ZrTiSe4 (P2/m) / DFT-LDA / electronic density of states near the Fermi level (within about 0.2 eV) 0.231 states/eV per atom
C3Ta2V (I4/mmm), (110)-oriented surface, t_film = 4.4 Å / DFT-LDA / electronic density of states near the Fermi level (within about 0.2 eV) 0.446 states/eV per atom
FeTi, slab cut parallel to the (110) plane, thickness ≈ 8 Å, Ru substituted for the outermost Fe / DFT (PBEsol) / electronic density of states near the Fermi level (within about 0.2 eV) 0.737 states/eV per atom
HfWTe8 (P422) / DFT (PBEsol) / electronic density of states near the Fermi level (within about 0.2 eV) 0.277 states/eV per atom / G_Hill 22.26 GPa / E_VRH 56.13 GPa / single-crystal elastic constant C11 89.23 GPa / single-crystal elastic constant C12 19.41 GPa / single-crystal elastic constant C13 13.19 GPa
FeNi, slab cut parallel to the (110) plane, slab thickness ca. 9 Å, Miller indices {100} in the underlying cubic lattice, Cu substitution at the outermost Fe positions / DFT (PBEsol) / electronic density of states near the Fermi level (within about 0.2 eV) 0.836 states/eV per atom / spin polarisation in the vicinity of the Fermi level -53.27 % / largest single-site spin moment (m_max) 2.661 Bohr magnetons
GeMoSi (Cmmm), (100)-oriented surface, t_film = 9.3 Å / optB88-vdW / electronic density of states near the Fermi level (within about 0.2 eV) 0.562 states/eV per atom
B20 MnSi (P2_13) / DFT (PBE) / electronic density of states near the Fermi level (within about 0.2 eV) 0.624 states/eV per atom / spin polarisation in the vicinity of the Fermi level -47.09 % / largest single-site spin moment (m_max) 0.996 Bohr magnetons; vs measured: ordered moment = 0.4 μB (cubic B20, for Mn, 0 K)
PdPtSi2 (Pmc2_1), (010)-oriented surface, t_film = 12.0 Å / r2SCAN meta-GGA / electronic density of states near the Fermi level (within about 0.2 eV) 0.427 states/eV per atom
TaNbC2, (110) film, about 11 Å thick ({100} on the underlying cubic axes) / revPBE / electronic density of states near the Fermi level (within about 0.2 eV) 0.349 states/eV per atom
ReSTe (R3m), two-dimensional structure, 1-layer / DFT (PBEsol) / electronic density of states near the Fermi level (within about 0.2 eV) 0.749 states/eV per atom
B2Fe2Y (I4/mmm), (100)-oriented surface, t_film = 5.4 Å / vdW-DF-cx / electronic density of states near the Fermi level (within about 0.2 eV) 0.669 states/eV per atom / spin polarisation in the vicinity of the Fermi level -34.74 % / largest single-site spin moment (m_max) 1.678 Bohr magnetons
GeNiPdSi (Pmn2_1), (100)-oriented surface, t_film = 6.7 Å / DFT (PBE) / electronic density of states near the Fermi level (within about 0.2 eV) 0.392 states/eV per atom
C2SiTa (R3m), (11-20)-oriented surface, t_film = 4.8 Å / DFT (PBEsol) / electronic density of states near the Fermi level (within about 0.2 eV) 0.291 states/eV per atom
Fe, (001) film, about 9 Å thick, with Cu for the outermost Fe / DFT (PBE) / electronic density of states near the Fermi level (within about 0.2 eV) 0.937 states/eV per atom / spin polarisation in the vicinity of the Fermi level -48.04 % / largest single-site spin moment (m_max) 2.481 Bohr magnetons
B2CoFe (Pmc2_1) / DFT (PBEsol) / electronic density of states near the Fermi level (within about 0.2 eV) 0.577 states/eV per atom / spin polarisation in the vicinity of the Fermi level -63.11 % / largest single-site spin moment (m_max) 1.030 Bohr magnetons
NiSi, slab cut parallel to the (010) plane, film thickness ~10 Å / DFT (PBE) / electronic density of states near the Fermi level (within about 0.2 eV) 0.354 states/eV per atom